## La2CCl2 (space group P-3m1)
r²SCAN+D3(BJ) results
calculated E_g (direct): 0.678 eV

## C6H3I2NSe3 (space group P-1, No. 2), +3% uniaxial deformation along [010]
DFT (LDA) results
calculated E_g (direct): 0.494 eV

## vacancy-ordered double perovskite cesium hexabromohafnate (space group Fm-3m, No. 225)
hybrid DFT (HSE06) results
calculated E_g (direct): 4.368 eV

## CO2 (carbon dioxide) (space group P42/mnm, No. 136), P = 2 GPa
GW (G0W0@PBE) results
calculated E_g (direct): 11.04 eV

## Sr2Se3 (space group P-1, No. 2)
hybrid DFT (HSE06) results
calculated E_g (direct): 1.944 eV

## antifluorite rubidium(I) oxide
DSH+SOC results
calculated E_g (direct): 4.990 eV

## Pb2SeTe (space group Pmn21, No. 31), lattice parameters set to Sn2SeTe values
GW (G0W0@HSE06) results
calculated E_g (direct): 0.608 eV
experiment: unstrained PbSe0.5Te0.5 (alloy, Fm-3m): band gap 0.3 eV (300 K, optical gap)

## Mo2Se3Te (space group R3m, No. 160)
MN15-L results
calculated E_g (direct): 0.825 eV
experiment: Mo2Se3Te (alloy, P63/mmc): optical gap 1.42 eV (1 layer, photoluminescence peak)

## SnSi3Se8 (space group C2)
PBEsol+D3(BJ) results
calculated E_g (direct): 1.734 eV

## InSbF6 (space group C2/m, No. 12), -3% uniaxial deformation along [100]
DFT (LDA) results
calculated E_g (direct): 3.349 eV

## C10H8BrN3O2 (space group P21/m, No. 11), (001)-plane biaxial strain: +2%
vdW-DF-cx results
calculated E_g (direct): 2.445 eV

## α-MoO3 (space group Pnma), +0.8% biaxial strain in the (100) plane
hybrid DFT (HSE06) results
calculated E_g (direct): 4.272 eV
experiment: MoO3 (orthorhombic alpha-MoO3, Pnma): smallest direct gap 3.2 eV (nanostructure, diffuse reflectance spectroscopy)